GaAlO3 (R32, rhombohedral), R32 ordering, 88% unlike pairs | MACE-MPA-0 (machine-learned potential) | ΔEf -2.57 eV/atom
zirconium disulfide (P42/nmc, tetragonal) | LDA (remark: doubtful: it includes the strain energy of another functional's geometry) | energy difference ΔE with respect to the Fm-3m phase -58.10 meV atom⁻¹
paraelectric lithium niobate (R-3c, rhombohedral) | r²SCAN | orientationally averaged effective hole mass (harmonic average) 1.776 m0
Pd3NiGeSi3 (Pm) | r²SCAN | density 7.692 g/cm³ | average distance from each atom to its closest neighbor 2.400 Å | lattice parameter a 5.563 Å | b-axis length 3.426 Å | c-axis length 6.058 Å | ∠(a, c) of the conventional cell 90.40 deg
In2Ga3Al3N8 (Pm), +1% biaxial strain in the (100) plane, other dimensions held | PBE0@PBE | computed bandgap 3.23 eV
Cd2Zn5STe6 (R3m, rhombohedral) | Stillinger-Weber (force field) | atomic volume 28.4 A^3/atom
Sn2GeTe3 (P-3m1) | PBE | ΔEf -0.21 eV/atom
CoFeB (Ima2, orthorhombic) | PET-OMat-S (machine-learned potential) | G_Hill 122.6 GPa | aggregate Young's modulus Y (VRH) 314.5 GPa | ν (Hill average) 0.283 | longitudinal wave speed cL in a polycrystal 7.187 km/s | S-wave velocity of the polycrystalline material 3.956 km/s | Debye temperature ΘD from the average sound velocity 634.1 K
gold, [001] axis strained uniaxially by +0.8% | PBEsol | atomic volume 17.0 A^3/atom; vs expt.: unstrained Au (Fm-3m): volume 16.88 Å³/atom (293 K, diffraction)
SrBi2O4, sheet, +0.75% biaxial strain in its plane | PBE | IP 4.73 eV
indium oxide (C2/m, monoclinic) | PBEsol | atomic volume 13.2 A^3/atom; vs expt.: In2O3 (R-3c): volume 12.61 Å³/atom (diffraction)
ScCu2InO4 (C2/m, monoclinic) | PBEsol (remark: doubtful) | orientationally averaged effective hole mass (harmonic average) 3.298 m0
carbon dioxide (P42/mnm, tetragonal), pressure: 9 GPa | r²SCAN | density 3.138 g/cm³ | average distance from each atom to its closest neighbor 1.450 Å | shortest interatomic distance involving C 1.450 Å; vs expt.: CO2 (solid, Pa-3) at ambient pressure: density 1.627 g/cm³ (143 K)
NaV4O8 (C2/m, monoclinic) | PBE+U | magnetic moment per atom 0.08 μB per atom
hafnium silicate (F-43m, cubic) | PBE | wavenumber of the lowest-lying optical phonon at the Brillouin zone centre (negative if imaginary) 51.90 cm-1 | average ε∞ 2.233 | long-wavelength index of refraction (isotropic average) 1.494 | signed birefringence (nε − nω) 0.000; vs expt.: HfSiO4 (phase not stated): electronic permittivity 3.8
MnFePt6 (P4/mmm, tetragonal), [110] axis strained uniaxially by +1% | PET-OMat-S (machine-learned potential) | atomic volume 15.1 A^3/atom